First-principles data

RuNi2Si6 in Immm
functional: RPBE
density of states within about 0.2 eV of the Fermi level: 0.235 states/eV per atom

AgAu in No. 123
functional: DFT-PBEsol
remark: doubtful
density of states within about 0.2 eV of the Fermi level: 0.233 states/eV per atom

FeCoB2 in No. 38, (010)-oriented surface, 8.6 Å film
functional: DFT-PBE
density of states within about 0.2 eV of the Fermi level: 0.813 states/eV per atom
spin polarisation near the Fermi level: -54.13 %
largest spin moment on one atom: 2.091 μB

tetragonal diiron boride in No. 140
functional: DFT-PBEsol
density of states within about 0.2 eV of the Fermi level: 0.825 states/eV per atom
spin polarisation near the Fermi level: -12.15 %
largest spin moment on one atom: 1.751 μB
measured: ordered moment 1.9 μB (tetragonal CuAl2-type, for Fe)